Computed values

SnPb₃ [P3m1, No. 156], at a pressure of 1 GPa by LDA => volume 36.8 Å3/atom
EuNd₃Co₃Ge₈ [Pmm2, No. 25] by PBE+U => volume 19.8 Å3/atom
Zr₅Al₂C₃ [R-3m, No. 166] by PBE => volume 16.6 Å3/atom
Ru₄CoNiAl₆ [Cmmm, No. 65], +2% isotropic strain within the (001) plane by PBEsol => volume 13.0 Å3/atom
Sb₂STe₂ [Cm, No. 8] by SevenNet-0+D3(BJ) (machine-learned potential) => volume 28.7 Å3/atom
AlTaO₄ [P-42₁m, No. 113] by PBEsol => volume 10.6 Å3/atom; vs experiment: AlTaO4 (C2/m): volume 11.73 Å³/atom (diffraction)
TaGe [F-43m, No. 216] by PBE => volume 25.0 Å3/atom
GeSi₄ [R-3m, No. 166], uniaxial strain ε = +0.75% along [1-100] by Tersoff (force field) => volume 20.6 Å3/atom
Na₃Cl₂Br [P-6m2, No. 187] by PBEsol => volume 23.6 Å3/atom
Li3Co2NiO6 [C2/m], -1.6% biaxial strain in the (001) plane by PBEsol => volume 7.9 Å3/atom
Li₂Sn₅ [P4/mbm, No. 127] by PBEsol => volume 22.9 Å3/atom; vs experiment: volume 23.56 Å³/atom (diffraction)
C15 HfMo₂, uniaxial strain ε = +0.5% along [110] by r2SCAN => volume 17.9 Å3/atom; vs experiment: unstrained HfMo2 (Fd-3m): volume 18.13 Å³/atom (diffraction)
Ag₂CuAl [P4/mmm, No. 123] by PBEsol => volume 14.8 Å3/atom
In2Ga3AlAs6 [P3m1] by PBE => volume 25.6 Å3/atom
GeC3O8 [C2], +1% uniaxial strain along [100] by CHGNet 0.3.0+D3(BJ) (machine-learned potential) => volume 9.0 Å3/atom
LiMn₂O₃ [C2/c, No. 15], +1% isotropic strain within the (100) plane by PBEsol (remark: not the ground state) => volume 9.3 Å3/atom
austenite (Fe) by r2SCAN (remark: not the ground state; doubtful) => volume 12.1 Å3/atom; vs experiment: volume 11.89 Å³/atom (diffraction)
PdIn [P3m1, No. 156] by PET-MAD-S 1.6 (machine-learned potential) => volume 19.3 Å3/atom
Ti₄MoN₅ [P-6m2, No. 187] by PBEsol => volume 9.6 Å3/atom
TaPbSe₂ [P-6m2, No. 187] by PBEsol => volume 23.7 Å3/atom; vs experiment: volume 23.96 Å³/atom (diffraction)
Cs₂SnGeCl₆ [Pm, No. 6] by r2SCAN => volume 35.5 Å3/atom
V₆SiGe [P-6m2, No. 187] by PBEsol => volume 13.0 Å3/atom
Be₃MgO₄ [I-42m, No. 121] by MACE-MPA-0 (machine-learned potential) => volume 8.2 Å3/atom
LaTeCl [P4/nmm], -1.2% uniaxial strain along [110] by PBEsol => volume 27.2 Å3/atom